Computed values

formula & symmetry & functional & result & lab value \\
\hline
Sc$_{3}$NiC$_{4}$ & Immm, #71 & G0W0@r2SCAN & excited-electron lifetime at 2 eV from one-shot GW 5.4 fs; G0W0 electron inelastic mean free path at 2 eV 2.0 nm; G0W0 electron inelastic mean free path at 5 eV 0.5 nm; hot-hole lifetime at 2 eV (G0W0) 5.1 fs; inelastic mean free path (IMFP) of 2 eV holes from G₀W₀ 1.2 nm & - \\
Ti2NbSn & P42/mmc & r²SCAN & density ρ 6.97 g cm⁻³; energy above the lowest-energy combination of other phases 79 meV atom⁻¹; E$_{coh}$ 5.04 eV per atom; D(E$_{F}$) 1.15 per eV per atom & - \\
CaNiSi2O6 & C2/c & Boltzmann equation in the hybrid HSE06 & relative coherence contribution to the lattice thermal conductivity at 300 K (BTE, HSE06) 7.00 %; mean frequency-normalised phonon linewidth at 300 K from HSE06 Boltzmann transport 1.50 % & - \\
K2TiSi3O9 & R3 & r2SCAN+rVV10 & cell volume per atom 14.1 Å³/atom & volume 14.32 Å³/atom (diffraction) \\
LaBiO$_{3}$ & R3c, #161 & r²SCAN & density ρ 7.68 g cm⁻³; energy above the lowest-energy combination of other phases 83 meV atom⁻¹; E$_{coh}$ 5.40 eV per atom & - \\
Cu$_{2}$CdSiTe$_{2}$S$_{2}$ & C2, #5 & HSE & theoretical electronic band gap 1.62 eV & - \\
Ba$_{2}$BiO$_{4}$ & I4/mmm, #139 & G0W0@r2SCAN & G0W0/r2SCAN relative band narrowing at E$_{F}$ -9 %; G0W0 occupied bandwidth (r2SCAN starting point) 1.61 eV; quasiparticle renormalization factor Z at E$_{F}$ from G₀W₀ on top of r²SCAN 0.619 & - \\
ordered Sn$_{0.25}$Si$_{0.75}$O$_{2}$ & Immm, #71 & HSE & theoretical electronic band gap 5.70 eV & - \\
Ba$_{2}$GeAs$_{2}$ & P2$_{1}$/c, #14 & r²SCAN & bulk modulus B 36 GPa & - \\
V$_{4}$W$_{3}$Al & Im-3m, #229 & r2SCAN, from the optical spectrum & ħω_p (Drude) 4.52 eV & - \\
Ag$_{2}$BeSiSe$_{4}$ & I-4, #82 & ensemble Monte Carlo (on r2SCAN's valleys corrected by HSE06) & drop in electron drift velocity from its peak to its value at twice the peak field 28 %; electron v$_{d}$,max 1.75 10⁷ cm/s; field required for 90% of maximum electron velocity 28 kV/cm; longitudinal electron mobility (∥ E, Monte Carlo) 790 cm2/V·s; electron peak-velocity field 38 kV/cm; mean electron energy ⟨E⟩ (F = 100 kV/cm) 0.513 eV & - \\
La$_{4}$P$_{3}$Se & Cmmm, #65 & r2SCAN+rVV10 & cell volume per atom 27.7 Å³/atom & - \\